Calculated properties

Compound; Symmetry; System; Theory; Atomic volume [A^3/atom]; observed
CsLaZnTe3; Cmcm; -; HSE; 40.1; volume 37.97 Å³/atom (153 K, diffraction)
monoclinic ZnCoSi2O6; No. 15; -; r2SCAN+U; 11.0; -
CeTh3O8; R-3m; -; HSE; 14.1; -
CdZn4S5; Cmc21; -; r²SCAN; 20.6; -
β-SnSe; No. 63; -; r2SCAN+rVV10; 26.4; SnSe (Fm-3m): volume 27.27 Å³/atom (diffraction)
hexagonal CaPd2Al3; No. 191; -; r²SCAN; 17.9; -
Ti3ON; R3c; -; r²SCAN; 11.1; -
Cs12Pb11ZnBr24Cl12; C2/m; no spin; HSEsol; 35.6; -
cubic Ta3Zn3N; No. 227; -; r²SCAN; 13.8; -
1:2 ordered perovskite Ba3CoNb2O9; -; -; r2SCAN+U; 13.7; -
orthorhombic Rb2Li2ZrSe4; No. 21; -; r2SCAN+rVV10; 29.3; -
hexagonal Cu72AgSi23; No. 187; -; r²SCAN; 11.7; -
LiAlO2; P41212; -; r²SCAN; 10.4; volume 10.52 Å³/atom (diffraction)
trigonal MnFeSi; No. 156; -; r²SCAN; 10.6; -
Zn2InSbO6; R3; -; r²SCAN; 11.4; -
cubic Mg3CdTe4; No. 215; -; r2SCANh; 34.0; -
tetragonal MgTiRh; No. 129; -; r²SCAN; 16.2; -
trigonal La16C; No. 156; -; r2SCAN+rVV10; 35.7; -
orthorhombic ScZr2Co; No. 62; -; r²SCAN; 20.2; -
tetragonal AgGe7Te16; No. 82; -; r2SCAN+rVV10; 31.8; -
tetragonal Cu4Zn3Ga2; No. 123; -; r2SCAN+rVV10; 13.2; -
orthorhombic HfCuSi; No. 62; -; r²SCAN; 15.0; -
monoclinic Ca3Mg7Pd4; No. 12; -; r2SCAN+rVV10; 21.6; -
orthorhombic Mg2HgCdSe4; No. 31; -; r2SCAN+rVV10; 27.3; -
ScZnIn2; P4/mmm; -; r2SCAN+rVV10; 20.0; -
tetragonal InGe2Sb; No. 122; -; GGA-PBEsol; 28.9; -
triclinic Sr7CuZr8(BO3)16; No. 1; -; GGA-PBEsol; 11.8; -
β-HfMo2O8; No. 15; -; HSE; 13.0; -
Fe3B2; P4/mbm; -; r²SCAN; 8.8; -
orthorhombic CaSc2O4; No. 63; -; HSEsol; 11.5; CaSc2O4 (Pnma): volume 12.20 Å³/atom (diffraction)
triclinic Sr16Ni15IrO48; No. 2; -; r2SCAN+U; 12.1; -
tetragonal BaLa4Ag5; No. 123; -; r²SCAN; 28.9; -